Formula & Space group & System & Functional & Remark & Calculated lowest direct bandgap [eV] & measured \\
\hline
HfZrS2Se2 & - & sheet, +0.75% biaxial strain in its plane & PBEsol & - & 0.764 & - \\
ScAlO3 & R32 & +0.75% biaxial strain in the (10-10) plane & LDA & - & 4.309 & - \\
Cd2HgTe3 & I-4m2 & - & HSE06 & - & 0.847 & - \\
alpha-quartz SiO2 & P3221 & - & PBEsol & - & 5.991 & SiO2 (P42/mnm): optical gap = 8.75 eV (single crystal, 290 K, optical absorption threshold) \\
SiSn & Cm & - & HSE06 & - & 0.514 & - \\
W3MoSe8 & Pmm2 & [010] axis strained uniaxially by +1.5% & HSE06@PBE & - & 1.498 & - \\
spinel MgRh2O4 & - & uniaxial strain ∥ [001]: -3%, transverse dimensions constant & HSE06@PBE & doubtful: the step to a band edge, which was taken from another method's bands, may not hold here & 2.905 & - \\
CdPtH6 & R-3 & - & r2SCAN & - & 2.774 & - \\